r²SCAN0 run on rhombohedral CaSnSe2 (calcium tin selenide) (R-3m) finished: calculated E_g (direct) = 2.237 eV
DFT-PBEsol run on cubic Ba2AuP (barium gold phosphide) (Fm-3m), +0.75% biaxial strain in the (111) plane finished: calculated E_g (direct) = 0.778 eV
evGW@r²SCAN run on BaGeAs2O8 (C2/m), -1% biaxial strain in the (001) plane finished: calculated E_g (direct) = 6.971 eV
hybrid DFT (HSE06) run on tetragonal LaTeO (I4/mmm) finished: calculated E_g (direct) = 1.218 eV
HISS run on orthorhombic Sr2Mg3O5 (strontium magnesium oxide) (Immm), +0.8% uniaxial strain along [001] finished: calculated E_g (direct) = 4.226 eV, E_strained − E_unstrained = 0.513 meV per atom, axial stress under uniaxial loading (tensile positive) = 1.605 GPa
r²SCANh run on cubic sodium thioarsenate (Na3AsS4) (I-43m) finished: calculated E_g (direct) = 2.716 eV
DFT (r2SCAN) run on rhombohedral Ba2BiTaO6 (barium bismuth tantalum oxide) (R-3), at 5 GPa finished: calculated E_g (direct) = 2.827 eV; vs expt.: Ba2BiTaO6 (R-3): band gap 3.2 eV (film, 40 nm, optical absorption)
GW (G0W0@r²SCAN) run on monoclinic Na2TlInBr4 (sodium thallium indium bromide) (P2/m) finished: calculated E_g (direct) = 4.348 eV
TASK run on tetragonal MgSc2GeN4 (I-42m) finished: calculated E_g (direct) = 4.210 eV
WC run on BaSnS3 (C2/m) finished: calculated E_g (direct) = 0.709 eV
DFT (r2SCAN) run on trigonal silver aluminum sulfide (AgAlS2) (P3m1), +1.5% biaxial strain in the (11-20) plane finished: calculated E_g (direct) = 2.244 eV; vs expt.: unstrained AgAlS2 (I-42d): band gap 3.13 eV (single crystal, room-temperature gap)
M06 run on tetragonal TiGeO4 (I-4m2), -2% biaxial strain in the (001) plane finished: calculated E_g (direct) = 4.843 eV